DFT results

Task: estimate the PET-MAD-S 1.6 (machine-learned potential) result for PbCaF₄ (#166).
Answer: B0 75 GPa

Q: What does rev-vdW-DF2 give for NiAl6 (R-3m) (-3.6% biaxial strain in the (0001) plane)?
A: The density of states within about 0.2 eV of the Fermi energy is 0.378 states/eV per atom.

Task: estimate the GGA-PBEsol result for rock-salt lead monotelluride (remark: doubtful).
Answer: average high-frequency dielectric constant 30.39 and long-wavelength refractive index n∞ averaged over polarisation directions 5.512
When PbTe (Fm-3m) is measured, the electronic permittivity is 32.8 (low temperature) and the refractive index is 5.5 (at 10600 nm, 298 K).

Q: What does PBE+U give for Ba₃Ir₂CrO₉ (#194)?
A: The heat of formation is -2.2 eV/atom.

Task: estimate the GGA-PBE result for HfCoGe₂Si₂ (#160).
Answer: cell volume per atom 16 Å3/atom

Task: estimate the GGA-PBE result for BaAl₂HfO₆ (#155) (at a pressure of 3 GPa).
Answer: hole effective mass mh* harmonically averaged over directions 1.076 m₀

Q: What does WC give for NiCd₄ (#229) (remark: doubtful)?
A: The density of states within about 0.2 eV of the Fermi energy is 0.351 states/eV per atom.

Task: estimate the GGA-PBE result for wurtzite cadmium(II) sulfide.
Answer: cell volume per atom 26 Å3/atom
When CdS (P63mc) is measured, the volume is 25.12 Å³/atom (diffraction).

Q: What does HSE give for CdZnTe₂ (#156)?
A: The calculated lowest direct bandgap is 1.700 eV.

Task: estimate the AM05 result for NaFeO₂ (sodium ferrite) (#12) ((001) biaxial strain, ε = +1%).
Answer: cell volume per atom 11 Å3/atom
Experiment gives unstrained NaFeO2 (Pna21) a volume of 13.60 Å³/atom (diffraction).

Task: estimate the SevenNet-0 (machine-learned potential) result for NbCo2Ru (P4/mmm).
Answer: softest optical mode frequency at q = 0 (negative if unstable) 90.28 cm-1

Q: What does GFN1-xTB (tight binding) give for InGa₂N₃ (#119) ((001) biaxial strain, ε = +2%)?
A: The strain energy is 4.263 meV atom⁻¹ and the mean in-plane stress (negative in compression) is 2.359 GPa.

Q: What does RPBE give for cuprite dicopper oxide (ε_biax = +2.4% in the (001) plane, all other strains zero)?
A: The softest optical mode frequency at q = 0 (negative if unstable) is 64.40 cm-1.

Q: What does GGA-PBE give for rhombohedral nickel subsulphide?
A: The density of states within about 0.2 eV of the Fermi energy is 0.424 states/eV per atom, the Drude plasma energy ħω_p averaged over directions is 3.005 eV, the bare in-plane plasma frequency ωp,ab is 2.960 eV, the c-axis Drude plasma frequency is 3.094 eV, the orientation-averaged ρλ product is 19.26 10⁻¹⁶ Ω m² and the ρλ figure of merit for basal-plane transport is 19.66 10⁻¹⁶ Ω m².

Q: What does LDA (VWN) give for TaNbS3Se (P3m1)?
A: The density of states within about 0.2 eV of the Fermi energy is 0.862 states/eV per atom.

Q: What does PBE+U give for BiMnNi₂O₆ (#146)?
A: The net magnetic moment μ is 0.2 μB/atom.

Task: estimate the PET-MAD-S 1.6+D3(BJ) (machine-learned potential) result for Mg₄HgTe₅ (#44).
Answer: G_VRH 12.10 GPa, E_Hill 32.75 GPa, Poisson's ratio (Voigt–Reuss–Hill average) 0.354, polycrystalline longitudinal sound velocity 3.389 km/s, isotropic aggregate VS 1.613 km/s and Debye temperature from elastic constants 167.7 K

Q: What does GGA-PBEsol give for hcp nickel (uniaxially strained by -1.6% along [1-100])?
A: The lattice parameter a is 2.421 Å, the unit cell dimension c is 4.027 Å, the ρ_calc is 9.428 g/cm^3, the ⟨dNN⟩ is 2.421 Å, the minimum distance from Ni to its nearest neighbors is 2.421 Å and the maximum first-shell Ni–neighbour separation r_max is 2.462 Å.
Experimentally, unstrained Ni (cubic close-packed, Fm-3m) has a density of 8.902 g/cm³ (298 K). Experimentally, unstrained Ni (α, hcp, P63/mmc) has a = 2.495, c = 4.088 Å (298 K).

Task: estimate the PET-OMAD-S (machine-learned potential) result for AgBiO₂ (#99) (at a pressure of 3 GPa).
Answer: cell volume per atom 14 Å3/atom

Task: estimate the GGA-PBEsol result for NaPd₃ (#139) ((001) biaxial strain, ε = +1%).
Answer: out-of-plane strain ε⊥ for the (001) orientation -1.351 %

Task: estimate the r²SCAN result for SiGe (P63/mmc).
Answer: cell volume per atom 18 Å3/atom

Task: estimate the r2SCAN+rVV10 result for cubic LaTiO3 (Pm-3m) (+1.2% biaxial strain in the (001) plane).
Answer: cell volume per atom 12 Å3/atom
Experiment gives unstrained LaTiO3 (Pm-3m) a volume of 12.05 Å³/atom (diffraction).

Q: What does GGA-PBEsol give for Al₂PAs (#156) (strained +3.6% in shear between [1-100] and [0001])?
A: The hole effective mass mh* harmonically averaged over directions is 0.327 m₀, the strain energy is 2.894 meV atom⁻¹ and the tangential stress is 1.186 GPa.

Q: What does PBE+D3 give for InAl₃Sb₂As₂ (#5)?
A: The calculated electronic band gap is 1.2 eV.

Q: What does r²SCAN give for PtNiCu₂Al₄ (#47) ((001) biaxial strain, ε = +2%)?
A: The cell volume per atom is 13 Å3/atom.

Task: estimate the optB88-vdW result for Ge₃BrI₅ (#156).
Answer: C33 24.14 GPa, C44 5.43 GPa and Poisson's ratio (Voigt–Reuss–Hill average) 0.291

Q: What does GGA-PBEsol give for MnRuAs (#189) (at a pressure of 1.5 GPa)?
A: The net magnetic moment μ is 1.3 μB/atom.
As measured, MnRuAs (P-62m) at ambient pressure has a saturation moment per atom of 1.32 μB (powder, saturation magnetization).

Task: estimate the PET-MAD-S 1.6 (machine-learned potential) result for BAl₃N₄ (#25).
Answer: cell volume per atom 9 Å3/atom

Task: estimate the GGA-PBEsol result for Sc4YN5 (C2/m).
Answer: ρ_calc 4.756 g/cm^3, ⟨dNN⟩ 2.221 Å, lattice parameter a 10.68 Å, unit-cell parameter b 3.220 Å, unit cell dimension c 7.901 Å and lattice parameter β (conventional cell) 119.5 °

Task: estimate the GGA-PBE result for CoAl (cobalt monoaluminide) (#166) (uniaxially strained by +1.5% along [11-20]).
Answer: density of states within about 0.2 eV of the Fermi energy 0.865 states/eV per atom, average Fermi velocity 3.531 10⁵ m/s, degree of spin polarisation around EF -30.23 % and maximum local spin moment 0.673 μ_B

Task: estimate the GGA-PBE result for Ta₂VSi₃C₆ (#156).
Answer: lattice parameter a 3.200 Å, unit cell dimension c 16.17 Å, ρ_calc 6.593 g/cm^3 and ⟨dNN⟩ 1.954 Å

Task: estimate the GGA-PBE result for Ta₂NbMoCo₈ (#156) (uniaxially strained by -0.8% along [0001]).
Answer: calculated electronic band gap 0.0 eV